DFT results

rigid-ion Morse (force field) run on orthorhombic strontium tin oxide in Pnma finished: cell volume per atom = 13.4 A^3/atom; vs observed: volume 13.07 Å³/atom (diffraction)
GFN1-xTB (tight binding) run on ordered Sn0.5Si4.5C in Cm finished: cell volume per atom = 17.6 A^3/atom
PBEsol+D3 run on CuAu-ordered Al0.5Ga0.5N in P-4m2 finished: cell volume per atom = 10.9 A^3/atom
PBE run on InGaNAs in P3m1 finished: cell volume per atom = 19.7 A^3/atom
PBE run on CdHg2SeTe2 in P3m1 finished: cell volume per atom = 34.4 A^3/atom
r2SCAN run on Pb2HfSnO6 in Pmm2 finished: cell volume per atom = 14.0 A^3/atom
PBE run on Co2PdNi4 in C2/m finished: cell volume per atom = 11.7 A^3/atom
r2SCAN run on Ba2TiZrO6 in P4/mmm finished: cell volume per atom = 13.9 A^3/atom
TPSS run on Al3Ge in P63/mmc finished: cell volume per atom = 16.9 A^3/atom
vdW-DF2 run on PtPdAuIn in Pmm2 (remark: doubtful: it relaxed to a cell whose proportions differ from the given one's by over 8%) finished: cell volume per atom = 19.5 A^3/atom
PBE run on NiAl in P213 finished: cell volume per atom = 12.4 A^3/atom; vs observed: NiAl (Pm-3m): volume 11.96 Å³/atom (diffraction)
Stillinger-Weber (force field) run on mercury(II) sulfide in P63mc finished: cell volume per atom = 25.1 A^3/atom; vs observed: HgS (F-43m): volume 25.05 Å³/atom (diffraction)